First-principles data

MgCd$_4$SeTe$_4$ [Cm] / r2SCAN meta-GGA / a-axis length 15.13 Å / lattice parameter b 4.571 Å / unit-cell edge length c 11.17 Å
Ba$_2$Bi [I4/mmm] / r2SCAN meta-GGA / a-axis length 5.314 Å / unit-cell edge length c 19.26 Å / D$_{calc}$ 5.905 g/cm^3 / average nearest-neighbor distance 3.626 Å / shortest interatomic distance 3.586 Å
LiAlP$_2$S$_6$, free-standing 2D crystal / GGA-PBEsol / a-axis length 6.751 Å / lattice parameter b 10.28 Å / thickness d from the bottommost to the topmost atom 2.989 Å
beta-zinc diphosphide [P2$_1$/c], Ni-for-P substitution (site 3 of 4), 1 in 16 / r2SCAN meta-GGA / a-axis length 8.842 Å / lattice parameter b 7.229 Å / unit-cell edge length c 7.560 Å / mean dopant-site bond length (CN = 4) 2.292 Å / volumetric strain based on volume per atom -0.258 %
TiSi$_4$C$_5$ [Cm], B-for-Si substitution (site 4 of 4), 1 in 12 / r2SCAN meta-GGA / a-axis length 10.35 Å / lattice parameter b 3.090 Å / unit-cell edge length c 7.668 Å / mean dopant-site bond length (CN = 4) 1.752 Å / volumetric strain based on volume per atom -2.186 %
Ge$_3$STe$_2$ [P1], As-for-S substitution (site 2 of 2), 1 in 8 / GGA-PBEsol / a-axis length 4.208 Å / lattice parameter b 7.068 Å / unit-cell edge length c 10.55 Å / mean dopant-site bond length (CN = 3) 2.580 Å / volumetric strain based on volume per atom -0.553 %
D022 NbAl3 [I4/mmm] / r2SCAN meta-GGA / a-axis length 3.830 Å / unit-cell edge length c 8.568 Å / D$_{calc}$ 4.593 g/cm^3 / average nearest-neighbor distance 2.708 Å / mean interatomic distance between aluminum and its 12 nearest neighbouring atoms 2.818 Å [lab value: a = 3.845, c = 8.601 Å (diffraction); NbAl3 (DO22, I4/mmm): density 4.5 g/cm³ (approximate)]
Nb2AsP [C2] / r2SCAN meta-GGA / a-axis length 4.811 Å / lattice parameter b 11.61 Å / unit-cell edge length c 7.597 Å
PtPd$_2$Cu [Cmcm] / r2SCAN meta-GGA / a-axis length 7.637 Å / lattice parameter b 7.759 Å / unit-cell edge length c 3.851 Å / D$_{calc}$ 13.72 g/cm^3 / average nearest-neighbor distance 2.673 Å / shortest interatomic distance 2.669 Å
Ga$_4$PAs$_2$Bi [P-4m2] / r2SCAN meta-GGA / a-axis length 4.081 Å / unit-cell edge length c 11.59 Å / D$_{calc}$ 5.751 g/cm^3 / average nearest-neighbor distance 2.475 Å / mean interatomic distance between bismuth and its 4 nearest neighbouring atoms 2.660 Å
MgIn$_4$Ga$_4$ [I4/mmm] / GGA-PBEsol / a-axis length 9.068 Å / unit-cell edge length c 4.724 Å / D$_{calc}$ 6.518 g/cm^3 / average nearest-neighbor distance 2.917 Å / shortest interatomic distance 2.784 Å
ZrNiCuAl [P-3m1], Hg-for-Al substitution (next to 6 Ni), 1 in 8 / r2SCAN meta-GGA / a-axis length 4.169 Å / unit-cell edge length c 8.010 Å / mean dopant-site bond length (CN = 6) 2.598 Å / volumetric strain based on volume per atom 1.250 %
Ti$_2$PtCuAl$_2$ [P-6m2], Hf-for-Ti substitution, 1 in 16 / r2SCAN meta-GGA (remark: doubtful: the cells may differ in a second way, such as a distortion that only some of them made, so their differences needn't come from the stated change) / a-axis length 4.288 Å / unit-cell edge length c 5.740 Å / mean dopant-site bond length (CN = 14) 2.920 Å / volumetric strain based on volume per atom 1.965 %
ZrNi$_4$P$_2$ [P4$_2$/mnm], Hf-for-Zr substitution, 1 in 4 / r2SCAN meta-GGA / a-axis length 6.889 Å / unit-cell edge length c 3.542 Å / mean dopant-site bond length (CN = 18) 2.918 Å / volumetric strain based on volume per atom -0.266 %
4H(b)-tantalum diselenide, Lu-for-Ta substitution (site 2 of 2), 1 in 12 / r2SCAN+D3(BJ) / a-axis length 3.506 Å / unit-cell edge length c 25.15 Å / mean dopant-site bond length (CN = 6) 2.738 Å / volumetric strain based on volume per atom 2.169 %
copper(II) oxide [P4$_2$/mmc], Pd-for-Cu substitution, 5% Pd / r2SCAN meta-GGA / a-axis length 2.903 Å / unit-cell edge length c 5.133 Å / mean dopant-site bond length (CN = 4) 2.029 Å / volumetric strain based on volume per atom 0.810 %
In$_5$GaP$_2$Sb$_4$ [Pmm2], Sn-for-In substitution (site 4 of 5), 1 in 10 / r2SCAN meta-GGA / a-axis length 4.459 Å / lattice parameter b 4.448 Å / unit-cell edge length c 18.83 Å / mean dopant-site bond length (CN = 4) 2.835 Å / volumetric strain based on volume per atom 1.075 %
Y3AlN [Pm-3m], Ga substituting for Al, 1 in 7 / r2SCAN meta-GGA / a-axis length 4.764 Å / mean dopant-site bond length (CN = 12) 3.364 Å / volumetric strain based on volume per atom -0.281 %
ZrTi$_2$PdSi$_4$ [Pm], Ge-for-Si substitution (next to 2 Pd, 2 Si and 4 Ti), 6.25% Ge / r2SCAN meta-GGA / a-axis length 5.183 Å / lattice parameter b 3.700 Å / unit-cell edge length c 6.571 Å / mean dopant-site bond length (CN = 8) 2.660 Å / volumetric strain based on volume per atom 0.715 %
calcium pyrotantalate [C2/m], Mo-for-Ta substitution, 1 in 6 / HSE06 hybrid DFT / a-axis length 6.668 Å / lattice parameter b 9.776 Å / unit-cell edge length c 5.501 Å / mean dopant-site bond length (CN = 4) 1.856 Å / volumetric strain based on volume per atom -0.562 %
In4Au3SnBi [P3m1], Ge substituting for In (site 4 of 4), 1 in 16 / r2SCAN meta-GGA / a-axis length 4.652 Å / unit-cell edge length c 11.88 Å / mean dopant-site bond length (CN = 10) 3.182 Å / volumetric strain based on volume per atom -0.505 %
TaMoS$_3$Se [P1], Cr-for-Mo substitution (next to 3 S and 3 Se), 1 in 4 / rVV10 / a-axis length 3.328 Å / lattice parameter b 5.756 Å / unit-cell edge length c 12.87 Å / mean dopant-site bond length (CN = 6) 2.458 Å / volumetric strain based on volume per atom -0.646 %
Ca$_3$Ga$_4$Al$_2$ [C2/m] / r2SCAN meta-GGA / a-axis length 10.97 Å / lattice parameter b 4.390 Å / unit-cell edge length c 8.646 Å
Ga4Al2P3As3 [Pm], Se substituting for P (site 1 of 3), 1 in 6 / r2SCAN meta-GGA / a-axis length 6.863 Å / lattice parameter b 3.956 Å / unit-cell edge length c 9.690 Å / mean dopant-site bond length (CN = 4) 2.548 Å / volumetric strain based on volume per atom 1.808 %